Simulation summary

Calculations on a neutral P vacancy (9-fold site) in Cs3RbAg2P2 (space group Pm) (32-atom cell, from the pure elements) with DFT-PBEsol (remark: doubtful) yield a formation energy of 2.62 eV.
With DFT-HSE06, we obtain for LaZn₂Al₂ (space group I4/mmm, No. 139) a mean density of states in a window of roughly ±0.4 eV centred on E_F of 0.248 states/eV per atom.
Calculations on neutral Ti on the Co site in Ti₂Ta₂Co (space group I4/mmm, No. 139) (25 atoms per supercell, pure elements as reference) with DFT-PBEsol yield a formation energy of 0.79 eV.
With MGGAC, we obtain for MgIn₂Te₄ (magnesium indium telluride) (space group Ama2, No. 40) a hole effective mass (harmonic mean over directions) of 0.621 m_e.
Calculations on the (110) surface plane of Ge₂C (space group I4₁/amd, No. 141) (11.0 Å slab) with rMS-RPBEl (remark: doubtful: it includes the strain energy of another functional's geometry) yield a γ_surf of 1.12 J m⁻².
With DFT-PBEsol, we obtain for the (010) surface plane of Sr₂HfTe₄ (space group Pbam, No. 55) (19.7 Å slab) an EA of 3.84 eV.
With AM05, we obtain for the (112̄0) surface plane of MgZn₂SSe₂ (space group P3m1, No. 156) (4.0 Å slab) an EA of 2.79 eV.
Calculations on a slab cut parallel to the (0001) plane of Co₂AlGe₂ (slab thickness of about 9 Å, surface indexed in the ordered cell) with DFT-r2SCAN yield a mean density of states in a window of roughly ±0.2 eV centred on E_F of 0.372 states/eV per atom.
With DFT-HSE06, we obtain for Na₂InBiI₆ (space group R3, No. 146) a calculated widest DOS gap near the Fermi level E_F of 2.208 eV and a calculated gap between the highest occupied and lowest unoccupied levels of 2.208 eV.
Calculations on a slab cut parallel to the (111) plane of Y₆Al₂C (ca. 11 Å thick, in the ordered crystal's own setting, outermost Al sites occupied by In) with DFT-HSE06 yield a calculated E_g of 0.00 eV.
With BEEF-vdW, we obtain for ScFeIrRh (space group F-43m) a mean density of states in a window of roughly ±0.2 eV centred on E_F of 0.687 states/eV per atom, an avg. Fermi velocity v_F of 2.654 10⁵ m/s, a spin polarization near the Fermi level of -61.13 % and a largest on-site spin moment of 3.188 μ_B.
Calculations on the (100) surface of GaI2 (space group C2) (12.4 Å film) with DFT-HSE06 yield an average nearest-neighbor distance ⟨d_NN⟩ of 2.656 Å, a geometric slab thickness excluding atomic radii of 12.02 Å and a shortest interatomic distance d_min of 2.509 Å.
With SevenNet-l3i5 (machine-learned potential), we obtain for the neutral As vacancy (site 1 of 2) in Ga₅N₂As₃ (space group C2, No. 5) (30 atoms per supercell, pure elements as reference) a formation energy of 1.53 eV.
With DFT (LDA), we obtain for Hf substituting for La in La2Ir2Cu (space group C2/m) (1 in 12) (remark: doubtful: it includes the strain energy of another functional's geometry) a substitutional energy of 0.30 eV.
With rVV10, we obtain for a sheet of Sn4PtS3Se7 (space group Cm) (1 layer) (remark: doubtful) an electron band mass of 0.47 m_e.
With PET-OMat-S (machine-learned potential), we obtain for Ta replacing Zr in C15 ZrMo₂ (space group Fd3̄m, No. 227) (1 of 8 replaced) a substitutional energy of 0.44 eV.
Calculations on TaNi9Zn2 (space group P4/mmm) with DFT-PBEsol yield a cell parameter a of 3.571 Å and a cell parameter along the c axis of 10.57 Å.
With DFT-HSE06, we obtain for La₃Pd (space group Pnma, No. 62) a calculated E_g of 0.00 eV.
Calculations on a slab cut parallel to the (101̄0) plane of Ti₂ZnN (film thickness ~13 Å) with DFT-r2SCAN yield an electron work function of 3.95 eV.
With DFT-HSE06, we obtain for CaCO₃ (calcium carbonate) (space group P1̄, No. 2) a mean atomic volume of 12.3 Å³ per atom. As measured, it has a volume of 12.03 Å³/atom (295 K, diffraction).
Calculations on V substituting for Cu in theta-Al2Cu (space group I4/mcm) (6.25% V) with SG4 yield a mean density of states in a window of roughly ±0.4 eV centred on E_F of 0.387 states/eV per atom.
With evGW0@PBEsol, we obtain for a 2D slab of Bi₂S₂Te (space group R3m, No. 160) (2-layer) a calculated E_g of 0.86 eV.
With DFT-PBEsol, we obtain for neutral B on the Mn site in SrB₂MnO₆ (space group R3̄, No. 148) (supercell of 40 atoms) a net spin magnetic moment per cell of 8 μ_B and a largest on-site spin moment of 2.407 μ_B.
Calculations on Ge replacing Sb in ordered ZnSiAs₁.₅Sb₀.₅ (space group C2, No. 5) (1 of 4 replaced) with DSH (remark: doubtful) yield a net spin magnetic moment per cell of 0.500 μ_B and a largest on-site spin moment of 0.030 μ_B.
Calculations on Sc replacing Zn in wurtzite-stannite copper zinc silicon sulfide (1 of 4 replaced) with DFT-PBEsol yield a net spin magnetic moment per cell of 0.926 μ_B and a largest on-site spin moment of 0.398 μ_B.
Calculations on the (100) surface plane of V₄Cr₅ (space group I4/mmm, No. 139) (8.6 Å slab) with HSEsol yield a mean density of states in a window of roughly ±0.2 eV centred on E_F of 0.676 states/eV per atom.
Calculations on the neutral Cu vacancy in a sheet of CuSO₄ (copper sulphate) (24 atoms per supercell, pure elements as reference) with TM (remark: doubtful: it includes the strain energy of another functional's geometry) yield a formation energy of 1.72 eV.
With DFT-r2SCAN, we obtain for Fe2Al (space group P-3m1) (remark: without LO-TO splitting) an ω_max(Γ) of 324 cm^-1.
Calculations on the (010) surface plane of TaAu₅ (space group Amm2, No. 38) (5.6 Å slab) with HSEsol (remark: doubtful: the cells may differ in a second way, such as a distortion that only some of them made, so their differences needn't come from the stated change) yield a mean density of states in a window of roughly ±0.2 eV centred on E_F of 0.395 states/eV per atom.
With DFT-r2SCAN, we obtain for Pd replacing Ir in TiFeIrGa (space group F4̄3m, No. 216) (1 of 8 replaced) (remark: doubtful) a net spin magnetic moment per cell of 1.099 μ_B and a largest on-site spin moment of 1.112 μ_B.
Calculations on H replacing O (site 5 of 5) in y-YDS (1 of 28 replaced) with DFT-HSE06 yield a cell parameter a of 5.040 Å, a lattice parameter b of 8.049 Å, a cell parameter along the c axis of 7.347 Å, a mean nearest-neighbor distance d_NN of the dopant site of 1.746 Å and a lattice volume change on a per-atom basis of -0.351 %.
Calculations on Cl replacing Se (site 2 of 2) in ordered PbS₀.₃₇₅Se₀.₅Te₀.₁₂₅ (space group P4/mmm, No. 123) (1 of 8 replaced) with LAK (remark: doubtful: it includes the strain energy of another functional's geometry) yield a substitutional energy of -0.32 eV.